Within DFT-PBE, Cd2SnO4 [Pbam] is found to have a volume per atom of 13.2 A^3/atom. Experimentally, it has a volume of 12.51 Å³/atom (diffraction).
aluminum monoxycarbide (Al$_2$CO) [Pna2$_1$] was studied in DFT-r2SCAN, where its volume per atom equals 11.1 A^3/atom.
cubic perovskite SRO (double counting: following, kelvin: 600) was studied in PBEsol+DMFT at 600 K, where its proportion of states on the magnetic ions at the poorer edge of the DMFT band gap, defined as 0 if the gap is absent or set by a broad band equals 0.0 %.
LaTiNbO$_6$ [P312] was studied in DFT-r2SCAN, where its density equals 5.13 g/cm³ and its cohesive energy E$_c$ equals 6.94 eV atom⁻¹.